Computed values

| compound | symmetry | system | functional | remark | result | experimental value |
|---|---|---|---|---|---|---|
| GeSi2N4 | P21/m | - | SCAN | - | calculated widest gap near the Fermi level 4.247 eV; calculated gap between filled and empty levels 4.247 eV | - |
| indium(II) telluride | #225 | neutral indium-site vacancy, cell size N_atoms = 32 | r2SCAN | - | mean outward shift of the defect site's first shell of neighbours 0.032 Å; largest shift of a host atom 0.036 Å | - |
| VTe2H | #160 | - | rVV10 | - | bulk modulus 43 GPa | - |
| La6RhCo | R-3 | - | BEEF-vdW | - | density of states within about 0.2 eV of the Fermi level 1.216 states/eV per atom | - |
| NiAgAl3 | P3m1 | neutral Ag vacancy, 45-atom cell | LDA | - | density of states within about 0.4 eV of the Fermi level 0.226 states/eV per atom | - |
| ordered In0.875Ga0.125Se0.75S0.25 | #156 | neutral gallium-on-indium antisite defect (site 7 of 7), cell size N_atoms = 48 | r2SCAN+D3(BJ) | - | mean outward shift of the defect site's first shell of neighbours -0.153 Å; largest shift of a host atom 0.182 Å | - |
| Sc4Ag2ZnAl intermetallic | #166 | neutral silver-on-scandium antisite defect (14-fold site), cell size N_atoms = 32 | HSEsol | - | density of states within about 0.4 eV of the Fermi level 0.507 states/eV per atom | - |
| zirconium manganese germanide (ZrMn6Ge6) | #191 | - | PBEsol | - | net moment 0.88 μB per atom | - |
| NiCu3 intermetallic | - | (001)-cut slab, ~13 Å slab cut parallel to {10-10} of the hexagonal parent structure, with In occupying the outermost Cu sites | HSEsol | - | work function 4.30 eV | - |
| Sr3CaS4 | P4/mmm | P substituting for S (next to 6 Sr), 1 in 16 | rev-vdW-DF2 | - | calculated widest gap near the Fermi level 1.789 eV; calculated gap between filled and empty levels 0.000 eV | - |
| D022 TaPd3 | - | substitutional calcium impurity at the palladium site (site 2 of 2), 1-in-27 replacement | vdW-DF3-opt1 | - | density of states within about 0.4 eV of the Fermi level 0.480 states/eV per atom | - |
| Ga4Al2P3Sb3 | #156 | neutral gallium-site vacancy (site 2 of 4), 36-atom simulation cell, with respect to the elemental phases | AM05 | doubtful: it includes the strain energy of another functional's geometry | defect formation energy 1.54 eV | - |
| L12 VPd3 | - | substitutional rhodium impurity at the vanadium site, 1-in-8 replacement | r2SCAN+rVV10 | doubtful | net spin moment of the cell 12.77 μB | - |
| Al3BN2P2 | P3m1 | neutral P vacancy (3-fold site), 32-atom cell | PBEsol | - | density of states within about 0.4 eV of the Fermi level 0.130 states/eV per atom | - |
| Ca2H3F | #26 | - | SCAN | doubtful: it includes the strain energy of another functional's geometry | energy of mixing from CaF2 and CaH2 in the Pnma structure 13.99 meV/atom | - |
| Ba4SeTe3 | Pmmm | S substituting for Te (site 2 of 2), 1 in 12 | GW (G₀W₀@r2SCAN) | - | calculated widest gap near the Fermi level 2.674 eV; calculated gap between filled and empty levels 2.674 eV | - |
| B20 RuGe | - | substitutional lithium impurity at the ruthenium site, dopant: Li, 25% | r2SCAN | - | lattice constant a 4.826 Å; mean distance from the doped site to its 13 nearest neighbours 2.749 Å; change in volume per atom -1.970 % | - |
| Pt4NiAl4Co intermetallic | #38 | - | PET-OMat-S (machine-learned potential) | - | volume 13.9 Å³ per atom | - |
| Pd2CuSn intermetallic | #123 | neutral palladium-on-tin antisite defect, 32-atom simulation cell, with respect to the elemental phases | HSE06 | doubtful: it includes the strain energy of another functional's geometry | defect formation energy 0.38 eV | - |
| SrTeV2O8 | #12 | - | r2SCAN+rVV10 | - | volume 15.2 Å³ per atom | SrTeV2O8 (P-1): volume = 14.86 Å³/atom (293 K, diffraction) |
| vanadium sesquisulfide (11-20) | #167 | 5.6 Å slab | r2SCAN | doubtful: the cells may be in different spin or electronic states, so their differences needn't come from the stated change | mean distance to the nearest neighbour 2.273 Å; distance between the film's outermost nuclei 5.115 Å; shortest distance between two atoms 2.227 Å | - |
| DySBr | Pmmn | - | MACE-MPA-0 (machine-learned potential) | doubtful: it includes the strain energy of another functional's geometry | energy of formation -2.10 eV per atom | - |
| Sr2Pd6BSi | #166 | substitutional barium impurity at the strontium site, 1-in-8 replacement | HSE06 | - | density of states within about 0.4 eV of the Fermi level 0.333 states/eV per atom | - |
| Y4RuIr2 intermetallic | #166 | (0001) surface plane, 15.5 Å slab | HSE06 | doubtful: it includes the strain energy of another functional's geometry | surface energy 0.89 J/m² | - |
| ordered Mg0.75Hg0.25Te | #215 | substitutional gallium impurity at the mercury site, 1-in-4 replacement | SOGGA11 | - | calculated widest gap near the Fermi level 1.429 eV; calculated gap between filled and empty levels 0.000 eV | - |
| Hf3Nb4C2N5 | #1 | substitutional selenium impurity at the nitrogen site (site 3 of 5), 1-in-10 replacement | HSE06 | - | substitution energy 4.29 eV | - |
| HfZrIr2Sb2 | P-42m | - | PBEsol | - | elastic constant C33 238.9 GPa; elastic constant C44 62.07 GPa; highest zone-centre vibration of the computed cell 233.1 cm⁻¹; energy of mixing from HfIrSb and ZrIrSb in the P-42m structure -5.583 meV/atom; Poisson's ratio (Hill average) 0.314; longitudinal speed of sound in a polycrystal 4.522 km/s | - |
| YPt2Sn intermetallic | #194 | (10-10) surface plane, 11.7 Å slab | HSE06 | - | calculated band gap 0.00 eV | - |
| YRu2GeSi | - | (100)-cut slab, ~8 Å thick, outermost Ru replaced by Co | SOGGA | - | work function 4.16 eV | - |
| ordered ScSe0.2S0.8 | #166 | substitutional chlorine impurity at the selenium site, 1-in-4 replacement | PBEsol | - | density of states within about 0.4 eV of the Fermi level 0.541 states/eV per atom | - |
| sodium beryllium phosphide (NaBeP) | #194 | (11-20) surface plane, 5.5 Å slab | PET-MAD-S 1.6 (machine-learned potential) | - | surface energy 1.06 J/m² | - |
| MnAuO3 | P21/m | (100) surface, 8.9 Å film | PET-OMat-S (machine-learned potential) | not the ground state | surface energy 0.97 J/m² | - |